{"compound": "Mg₃CdSn₂O₈", "space_group": "C2/m", "system": "neutral v_{Mg} (4-fold site), 28-atom supercell", "method": "GGA-PBEsol", "remark": "doubtful: the moment doesn't fit the electron count, so bands are partly filled on this k-mesh", "calculated widest gap near the Fermi level [eV]": 1.497, "calculated gap between filled and empty levels [eV]": 0.000}
{"compound": "YZnSbO", "space_group": "P4/nmm", "method": "HSE", "calculated widest gap near the Fermi level [eV]": 0.788, "calculated gap between filled and empty levels [eV]": 0.788}
{"compound": "CdZn3Se4", "space_group": "Cm", "method": "CAM-B3LYP", "calculated widest gap near the Fermi level [eV]": 4.497, "calculated gap between filled and empty levels [eV]": 4.497, "lab value": "CdZn3Se4 (alloy, F-43m): band gap = 2.46 eV (film, 15 K, photoluminescence)"}
{"compound": "YTiSi2O7", "space_group": "C2", "system": "neutral Ti interstitial, 33-atom cell", "method": "GGA-PBEsol", "calculated widest gap near the Fermi level [eV]": 3.310, "calculated gap between filled and empty levels [eV]": 0.000}
{"compound": "AgTl3Te2", "space_group": "P21/c", "system": "neutral Tl-on-Ag antisite, 24-atom cell", "method": "HSE", "calculated widest gap near the Fermi level [eV]": 0.704, "calculated gap between filled and empty levels [eV]": 0.704}
{"compound": "PbCd3S3Se", "space_group": "Cm", "system": "neutral Se vacancy (site 2 of 2), 32-atom cell", "method": "HSE", "calculated widest gap near the Fermi level [eV]": 1.386, "calculated gap between filled and empty levels [eV]": 1.386}
{"compound": "Cs₂NaCrF₆", "space_group": "Fm3̄m", "method": "HSE", "calculated widest gap near the Fermi level [eV]": 5.735, "calculated gap between filled and empty levels [eV]": 5.735, "largest spin moment on one atom [μB]": 2.597}
{"compound": "AuAgF₆", "space_group": "P312", "system": "Pd_{Ag}, 1 out of 6", "method": "r²SCAN", "calculated widest gap near the Fermi level [eV]": 0.376, "calculated gap between filled and empty levels [eV]": 0.000}
{"compound": "Ga₈TeSe₇", "space_group": "P1", "method": "HSE06+D3(BJ)", "calculated widest gap near the Fermi level [eV]": 1.684, "calculated gap between filled and empty levels [eV]": 1.684}
{"compound": "Pb₂CdS₃", "space_group": "P3̄m1", "method": "HSE", "calculated widest gap near the Fermi level [eV]": 1.383, "calculated gap between filled and empty levels [eV]": 1.383}
{"compound": "beta-As₂Te₃", "method": "HSE06+D3(BJ)", "calculated widest gap near the Fermi level [eV]": 0.466, "calculated gap between filled and empty levels [eV]": 0.466, "lab value": "As2Te3 (alpha, monoclinic, C2/m): band gap = 0.46 eV"}
{"compound": "Ra₂MgSb₂", "space_group": "Ibam", "method": "HSE12s", "calculated widest gap near the Fermi level [eV]": 1.195, "calculated gap between filled and empty levels [eV]": 1.195}
{"compound": "BaBiBO₄", "space_group": "P1̄", "method": "HSE", "calculated widest gap near the Fermi level [eV]": 4.180, "calculated gap between filled and empty levels [eV]": 4.180}
{"compound": "FrAu₂As", "space_group": "P2₁/m", "method": "HSE", "calculated widest gap near the Fermi level [eV]": 1.490, "calculated gap between filled and empty levels [eV]": 1.490}
{"compound": "MoOCl₄", "space_group": "I4", "system": "F_{O}, 1 out of 4", "method": "DD-r²SCANH", "remark": "doubtful: the run may have ended in a false, metastable or unconverged electronic or spin state", "calculated widest gap near the Fermi level [eV]": 1.518}
{"compound": "wurtzite-stannite Cu₂ZnGeS₄", "space_group": "Pmn2₁", "system": "Pb_{Cu}, 1 out of 8", "method": "HSE", "remark": "doubtful: a missing or small moment may come from starting with too little spin, or none", "calculated widest gap near the Fermi level [eV]": 1.298, "calculated gap between filled and empty levels [eV]": 0.000, "lab value": "undoped Cu2ZnGeS4 (orthorhombic, Pmn21): band gap = 2.0 eV"}
{"compound": "GeSiN₂O", "space_group": "Pc", "method": "DD-r²SCANH", "calculated widest gap near the Fermi level [eV]": 5.783, "calculated gap between filled and empty levels [eV]": 5.783}
{"compound": "HfI₄", "space_group": "P2/c", "system": "Zr_{Hf}, 8.33% Zr-doped", "method": "rVV10", "calculated widest gap near the Fermi level [eV]": 1.810, "calculated gap between filled and empty levels [eV]": 1.810}
{"compound": "CsRb3Cd2Sn2", "space_group": "Pm", "method": "r²SCAN", "calculated widest gap near the Fermi level [eV]": 0.392, "calculated gap between filled and empty levels [eV]": 0.392}
{"compound": "KHBr₂", "space_group": "P6₃/mmc", "system": "neutral v_{H}, 32-atom supercell", "method": "HISS", "calculated widest gap near the Fermi level [eV]": 2.976, "calculated gap between filled and empty levels [eV]": 2.601, "net spin moment of the cell [μB]": 1, "largest spin moment on one atom [μB]": 0.425}
{"compound": "BiIn₂SbTe₆", "space_group": "Cm", "method": "HSE06+D3(BJ)", "calculated widest gap near the Fermi level [eV]": 0.402, "calculated gap between filled and empty levels [eV]": 0.402}
{"compound": "Ba₂TiO₄", "space_group": "P2₁/c", "system": "Sr_{Ba} (6-fold site), 1 out of 8", "method": "DD-RSH-CAM", "calculated widest gap near the Fermi level [eV]": 7.289, "calculated gap between filled and empty levels [eV]": 7.289}
{"compound": "SrSiO₃", "space_group": "Pm3̄m", "system": "Sn_{Si}, 1 out of 8", "method": "GGA-PBEsol", "calculated widest gap near the Fermi level [eV]": 2.538, "calculated gap between filled and empty levels [eV]": 2.538}
{"compound": "MgIn₂GeN₄", "space_group": "I4̄2m", "method": "DD-r²SCANH", "calculated widest gap near the Fermi level [eV]": 2.300, "calculated gap between filled and empty levels [eV]": 2.300}
{"compound": "AlN", "space_group": "Fm-3m", "system": "B substituting for Al, 1 in 16", "method": "HSE", "calculated widest gap near the Fermi level [eV]": 4.459, "calculated gap between filled and empty levels [eV]": 4.459, "lab value": "undoped AlN (wurtzite, P63mc): band gap = 6.2 eV (300 K, direct)"}
{"compound": "Ge₈S₃Te₅", "space_group": "Pm", "system": "Se_{Te} (site 1 of 5), 1 out of 10", "method": "r²SCAN0", "remark": "doubtful", "calculated widest gap near the Fermi level [eV]": 0.757, "calculated gap between filled and empty levels [eV]": 0.757}
{"compound": "Zn₈S₃Te₅", "space_group": "Pm", "method": "DD-r²SCANH", "calculated widest gap near the Fermi level [eV]": 1.739, "calculated gap between filled and empty levels [eV]": 1.739}
{"compound": "CaLa2SnO6", "space_group": "R-3", "method": "BEEF-vdW", "calculated widest gap near the Fermi level [eV]": 3.860, "calculated gap between filled and empty levels [eV]": 3.860}
{"compound": "Mg₂SiO₄", "space_group": "P3̄m1", "system": "Pt_{Si}, 1 out of 6", "method": "GGA-PBEsol", "calculated widest gap near the Fermi level [eV]": 2.009, "calculated gap between filled and empty levels [eV]": 2.009, "lab value": "undoped Mg2SiO4 (forsterite, Pnma): band gap = 8.7 eV (300 K, normal-incidence specular reflectance)"}
{"compound": "β-InSe", "space_group": "P63/mmc", "system": "Na substituting for In, 1 in 16", "method": "DD-RSH-CAM", "calculated widest gap near the Fermi level [eV]": 0.928, "calculated gap between filled and empty levels [eV]": 0.928, "lab value": "InSe (P63/mmc): band gap = 1.34 eV (as the energy of the lowest free exciton, at 17 K, by optical absorption, on a single crystal)"}
{"compound": "Na₂Li₂ZrO₄", "space_group": "C2/m", "method": "HSE", "calculated widest gap near the Fermi level [eV]": 5.092, "calculated gap between filled and empty levels [eV]": 5.092}
{"compound": "rhombohedral LaAlO3", "space_group": "R-3c", "system": "W substituting for Al, 1 in 8", "method": "HSE", "calculated widest gap near the Fermi level [eV]": 3.218, "calculated gap between filled and empty levels [eV]": 2.227, "net spin moment of the cell [μB]": 3, "lab value": "undoped LaAlO3 (perovskite, R-3c): band gap = 5.6 eV"}